Computed values

Task: estimate the EAM (force field) result for AuAg (P-6m2, no. 187).
Answer: volume per atom 16.8 Å^3/atom

Q: What does DFT-PBE give for Y3SeS2 (Immm, no. 71)?
A: The theoretical E_g is 0.00 eV.

Q: What does DFT-PBEsol give for PbSnO3(110) surface (Cmcm, no. 63) (6.2 Å film)?
A: The theoretical lowest direct band-gap energy E_dir is 1.641 eV.
Experimentally, bulk PbSnO3 (Fd-3m) has a band gap of 2.8 eV (powder, UV-vis diffuse reflectance).

Task: estimate the DFT-PBEsol result for L10 NiFe(110) surface (P4/mmm, no. 123) (8.8 Å film).
Answer: mean NN distance 2.439 Å, vertical distance between the film's topmost and bottommost nuclei 6.960 Å and shortest interatomic distance 2.423 Å

Task: estimate the DFT-r2SCAN result for LaSn2Pb (P4/mmm, no. 123) (remark: doubtful: it includes the strain energy of another functional's geometry).
Answer: energy relative to the composition-weighted average of LaSn3 and LaPb3 in their Pm-3m forms 5.717 meV atom⁻¹

Task: estimate the SevenNet-l3i5 (machine-learned potential) result for Ag2GeS3(100) surface (Cmc21, no. 36) (11.7 Å film).
Answer: surface energy per unit area 0.09 J/m²

Task: estimate the DFT-PBEsol result for InGa3P2Sb2 (Cm, no. 8).
Answer: speed of sound (shear waves, polycrystal) 2.612 km s⁻¹ and Debye temperature from elastic constants 294.1 K

Q: What does DFT-PBEsol give for the (0001) surface of D019 Fe3Ga (P63/mmc) (6.2 Å film)?
A: The surface energy per unit area is 2.20 J/m².

Task: estimate the DFT-PBE result for a (10-11)-cut slab of Mg (about 11 Å thick, with Zn for the outermost Mg).
Answer: mean NN distance 2.989 Å, vertical distance between the top and bottom atoms 8.083 Å and minimum distance d_min from a substitution site to any atom in the rest of the slab 2.954 Å

Q: What does PBE0@PBE give for MgCdTe2(110) surface (I-42d, no. 122) (11.4 Å film)?
A: The CBM depth below vacuum is 3.05 eV.

Q: What does DFT-PBE give for the (100) surface of Co2HfSi2 (I4/mmm) (7.4 Å film)?
A: The electronic DOS in a window of about ±0.2 eV centered on the Fermi energy is 1.003 states/eV per atom.

Q: What does PET-MAD-S 1.6 (machine-learned potential) give for TaWC2(010) surface (C2/m, no. 12) (6.2 Å film)?
A: The surface energy per unit area is 2.84 J/m².

Task: estimate the MACE-MPA-0 (machine-learned potential) result for PdAuSn8 (C222, no. 21) (remark: without LO-TO splitting).
Answer: maximum zone-center phonon frequency (no LO-TO splitting) 138 1/cm

Q: What does PET-OMat-S (machine-learned potential) give for Hf4Zr2AlGa (Pmm2, no. 25)?
A: The volume per atom is 21.0 Å^3/atom.

Task: estimate the DFT-PBEsol result for GeSiCSn(11-20) surface (P3m1, no. 156) (5.6 Å film).
Answer: WF 4.96 eV

Q: What does DFT-PBEsol give for Ni2GeSi (P21/m, no. 11)?
A: The lattice parameter along the a axis is 5.180 Å, the lattice parameter b is 3.415 Å, the unit cell dimension c is 5.642 Å, the density is 7.257 g/cm3, the mean NN distance is 2.291 Å and the conventional unit cell angle β is 90.07 deg.